Calculated properties

[GGA-PBE] BaSc₂HfO₆ (barium scandium hafnium oxide) [R32]: formation enthalpy = -3.17 eV per atom
[r²SCAN] Tl₂Pb₂CuO₆ (thallium lead copper oxide) [I4/mmm], external pressure of 5 GPa: average volume per atom = 14.3 A^3/atom
[GGA-PBEsol] Cd₂Zn₂SSe₃ [Pm]: calculated smallest valence-to-conduction band gap at the same k-point = 0.878 eV
[MACE-MPA-0 (machine-learned potential)] Co2NiCu [Pmm2], -3.6% biaxial strain in the (001) plane, other dimensions held: energy difference ΔE with respect to the unstrained lattice = 43.22 meV/atom, average in-plane normal stress (+ tensile, − compressive) = -19.40 GPa
[GGA-PBE] Mn₆InSb (manganese indium antimonide) [P6̄m2], non-spin-polarized: average volume per atom = 13.4 A^3/atom
[CHGNet 0.3.0 (machine-learned potential)] WHfSi2O8 [Pm]: isotropic shear modulus μ (Hill approximation) = 78.09 GPa, modulus of elasticity (Hill average) = 209.1 GPa, Hill-averaged Poisson ratio = 0.339, longitudinal wave speed c_L in a polycrystal = 6.570 km s⁻¹, speed of sound (shear waves, polycrystal) = 3.242 km s⁻¹, elastic-constant Debye temperature T_D = 500.0 K
[MACE-MPA-0 (machine-learned potential)] ZrVN₂ (zirconium vanadium nitride) [P4/mmm]: average volume per atom = 10.8 A^3/atom
[revTPSS] Ti-Mo-Ru-Co compound TiMoRu₃Co₃ [P4̄m2] (remark: doubtful: it includes the strain energy of another functional's geometry): formation enthalpy = -0.10 eV per atom
[GGA-PBE] w-InN: cell length a = 3.583 Å, lattice constant c = 5.791 Å, density = 6.646 g/cm3, mean nearest-neighbour distance = 2.184 Å, minimum distance from In to any other atom = 2.184 Å [expt.: a = 3.548 Å (hexagonal), density = 6810 kg/m³ (wurtzite, 300 K)]
[AM05] Ag-Cu-Sn compound Ag₃Cu₃Sn₂ [Pmm2]: electronic density of states near the Fermi level (within about 0.2 eV) = 0.270 states/eV per atom
[GGA-PBEsol] KLiTe2 [P63/mmc] (remark: without LO-TO splitting): top zone-centre optical mode = 195 cm-1
[HSE06@PBE] W3MoS4Se4 [Pmm2], -1% biaxial strain in the (010) plane: calculated band gap = 1.31 eV
[GGA-PBE] CsCl-type RhAl, external pressure of 12 GPa: calculated band gap = 0.00 eV
[HSE06@PBE] Sn2SSe, sheet, +0.8% uniaxial strain in its plane, at right angles to a shortest lattice vector: calculated band gap = 1.45 eV
[r²SCAN] ErHfC₄ (erbium hafnium carbide) [Pmmm]: calculated band gap = 0.00 eV
[GGA-PBEsol] ScAlN₂ (scandium aluminum nitride) [Pna2₁], -2.25% (100) biaxial strain: static ε_r = 14.3
[rev-vdW-DF2] pyrite-type RuS2 [Pa-3]: softest optical mode frequency at q = 0 (negative if unstable) = 173.9 cm-1
[r²SCAN] ZrCrN₂ (zirconium chromium nitride) [P4/mmm], +2.25% (001) biaxial strain, out-of-plane dimension fixed: electronic density of states near the Fermi level (within about 0.2 eV) = 0.356 states/eV per atom, mean carrier speed at the Fermi energy = 5.446 10⁵ m/s, spin polarisation of the electronic states near the Fermi level = 49.04 %, highest spin magnetic moment among all atomic sites = 3.235 μ_B, energy difference ΔE with respect to the unstrained lattice = 17.64 meV/atom, average in-plane normal stress (+ tensile, − compressive) = 10.91 GPa
[GW (G₀W₀@PBE)] 3C-SiC, +1% (111) biaxial strain: calculated smallest valence-to-conduction band gap at the same k-point = 5.484 eV [expt.: unstrained SiC (3C, F-43m): smallest direct gap = 6.0 eV (298 K)]
[DFT-LDA] spinel CoCr₂O₄ (remark: doubtful: the gap is so narrow that the bands may be crossed or inverted): calculated band gap = 0.04 eV [expt.: band gap = 2.5 eV (single crystal, 10 K, optical conductivity onset from reflectivity)]
[GGA-PBE] GaAl₂PAs₂ [Imm2], lattice parameters set to InAl₂PAs₂ values: softest optical mode frequency at q = 0 (negative if unstable) = 99.21 cm-1
[GGA-PBE] ScNiSb (scandium nickel antimonide) [F4̄3m], lattice parameters set to HoNiSb values: highest spin magnetic moment among all atomic sites = 0.000 μ_B
[GGA-PBE] anatase TiO₂, uniaxially strained by +1% along [110], zero transverse strain: static ε_r = 70.6 [expt.: unstrained TiO2 (anatase, I41/amd): static permittivity = 30]
[vdW-DF-C09] Sc₂AgSiN₄ [P6̄m2] (remark: doubtful: it includes the strain energy of another functional's geometry): formation enthalpy = -1.10 eV per atom